DFT results

AlZn₂CuS₄ [I4̄] by GGA-PBE -> cell volume per atom 19.5 Å³ per atom
U₁₁C₄S₄ [C2/m] by r²SCAN -> formation energy from the elements -0.81 eV atom⁻¹
MnMg₂H₇ [P4₂nm] by r²SCAN -> formation energy from the elements -0.22 eV atom⁻¹
MnSb2O6 [P42/mnm] by r²SCAN+U -> maximum local magnetic moment 4.18 μB, volume magnetization μ0M 0.00 T, energy of the lowest non-ferromagnetic order relative to the ferromagnetic state -6 meV per magnetic atom; vs experimental value: MnSb2O6 (trigonal chiral P321): ordered moment = 4.6 μB (for Mn, 2.6 K, neutron powder diffraction); MnSb2O6 (trigonal chiral layered, P321): saturation moment per atom = 0.5444 μB (powder, in a saturating field, 2.4 K, pulsed-field magnetisation)
ZnCu₂SiTe₄ [Pmn2₁] by r²SCAN -> total magnetic moment per atom 0.00 μB per atom
InZn₂LiSe₄ [I4̄2m] by G0W0@r²SCAN, before the exciton -> calculated G0W0 band gap without excitonic effects 2.86 eV
ordered CsMg₀.₅Hg₀.₅F₃ [P6₃/mmc] by HSEsol -> cell volume per atom 17.0 Å³ per atom
ZrGaRbF₆ [Cmcm] by r²SCAN -> formation energy from the elements -3.30 eV atom⁻¹
ScKRb₂F₆ [P2₁/c] by r²SCAN -> cell volume per atom 18.2 Å³ per atom; vs experimental value: volume = 18.17 Å³/atom (150 K, diffraction)
Zn₂TlRbF₆ [Fm3̄m] by HSEsol -> total magnetic moment per atom 0.00 μB per atom
Pt₉Gd [R3̄m] by GGA-PBE -> formation energy from the elements -0.29 eV atom⁻¹
ordered HoOBr₀.₆Cl₀.₄ [P4/n] by r²SCAN (remark: 4f moments left out) -> total magnetic moment per atom 0.00 μB per atom
ordered Cs₀.₅K₀.₅MgF₃ [Fm3̄m] by HSE -> calculated bandgap energy 8.97 eV
LuC₈ [P6/mmm] by r²SCAN -> formation energy from the elements 0.06 eV atom⁻¹
K5CuAs2 [P63/mmc] by r²SCAN+rVV10 -> energy relative to the most stable decomposition products -3 meV atom⁻¹, E_coh 2.32 eV atom⁻¹
ordered AgTe₀.₅S₁.₅ [Cc] by HSE -> calculated bandgap energy 2.27 eV